DFT-PBE run on ordered NiGe0.5Si0.5(001) surface (space group P21/m), 17.3 Å thick finished: workfunction = 4.43 eV
WC run on Hf2ZrN2 (space group R-3m), Ti replacing Zr (Ti_Zr), 14.3% Ti substitution finished: near-Fermi-level density of states (DOS, window half-width ≈ 0.4 eV) = 0.440 states/eV per atom
r²SCAN+D3(BJ) run on HfPt3Se4Te4 (space group P3m1) (remark: doubtful) finished: unit cell dimension c = 5.838 Å
PBE+D3(BJ) run on hexagonal H2CdO2, Ag replacing Cd (Ag_Cd), 25% Ag substitution finished: total spin magnetic moment of the cell = 1 Bohr magnetons, max. atomic spin moment m_s = 0.445 Bohr magnetons
r²SCAN+D3(BJ) run on W2Mo2S5Se3 (space group P3m1), neutral S vacancy (V_S) (site 5 of 5), 36 atoms per supercell finished: average outward breathing displacement of the defect's nearest neighbours = -0.030 Å, largest displacement of a host atom = 0.044 Å
DFT-r2SCAN run on B1 scandium monosulfide(110) surface, 7.3 Å thick finished: near-Fermi-level density of states (DOS, window half-width ≈ 0.2 eV) = 0.506 states/eV per atom
DFT-PBE run on lithium aluminum oxide (LiAlO2) (space group P41212), (001) surface plane, 7.9 Å thick finished: nearest-neighbor distance averaged over all atoms = 1.764 Å, vertical distance between the film's topmost and bottommost nuclei = 6.444 Å, shortest nearest-neighbor distance = 1.674 Å
vdW-DF-cx run on In2Ga2PSb3 (space group Amm2) finished: mixing energy relative to Ga4PSb3 and In4PSb3 in the Amm2 structure = 14.14 meV atom⁻¹
DFT-PBEsol run on bcc iron(001) surface, 4.3 Å thick finished: magnetization M = 2.80 μB per atom
PW91 run on CuPt-ordered InGaP2 (space group R3m), (11-20) surface, 8.1 Å film finished: electron affinity = 3.79 eV
DFT-r2SCAN run on orthorhombic platinum silicide finished: formation energy from the elements = -0.69 eV per atom; vs expt.: formation enthalpy -120 kJ/mol (298.15 K)
PET-OMat-S (machine-learned potential) run on ordered Cd0.5Hg0.5Se(11-20) surface (space group P3m1), 6.5 Å thick finished: γ_surf = 0.18 J/m2
HSE06@PBE run on Pb2CdS2Se (space group P3m1) finished: calculated largest eigenvalue gap in the neighborhood of the Fermi level = 1.052 eV, calculated HOMO-LUMO energy gap ΔE_HL = 1.052 eV
WC run on TiH (space group Fm-3m), neutral H interstitial, 54-atom cell finished: near-Fermi-level density of states (DOS, window half-width ≈ 0.4 eV) = 0.833 states/eV per atom
MACE-MPA-0 (machine-learned potential) run on TiSnSe4 (space group P2/m), sheet, 1 layer (remark: doubtful: it includes the strain energy of another functional's geometry) finished: formation energy from the elements = -0.68 eV per atom
r²SCAN+D3(BJ)-ATM run on Ga2BSbAs2(11-20) surface (space group P3m1), 7.8 Å thick finished: electron affinity = 4.17 eV
DFT-r2SCAN run on IGZO (InGaZnO4) (space group R3m), neutral O vacancy (V_O) (next to 1 Ga and 3 Zn), 28-atom supercell, referenced to the pure elements finished: formation enthalpy = 4.71 eV
PET-MAD-S 1.6 (machine-learned potential) run on CsKSe3 (space group Cmc21) finished: V/N = 34.9 Å^3/atom
DFT-PBEsol run on PtNi2CuAl6 (space group P3m1), (11-20) surface, 4.1 Å film finished: workfunction = 4.67 eV
DFT-r2SCAN run on fluorite-type cobalt disilicide (space group Fm-3m), neutral Si vacancy (V_Si), 24 atoms per supercell finished: near-Fermi-level density of states (DOS, window half-width ≈ 0.4 eV) = 0.407 states/eV per atom
DFT-PBE run on TiGeSi (space group F222), (110) surface, 6.4 Å film finished: γ_surf = 1.52 J/m2
DFT (LDA) run on ZrPI (space group P3m1) finished: calculated E_g = 1.28 eV
RPBE run on Hf2SiGeO8 (space group Immm) finished: effective mass of electrons = 0.40 m_e
PET-OMat-S (machine-learned potential) run on MnWSi2 (space group Amm2), (010) surface, 9.0 Å film finished: γ_surf = 2.23 J/m2